Calculated properties

Within PBEsol, monoclinic Be2 F5 Rb1 (space group C2, monoclinic) is found to have a volume of 14.4 Å³ per atom. Experimentally, Be2 F5 Rb1 (P1) has a volume of 14.31 Å³/atom (diffraction).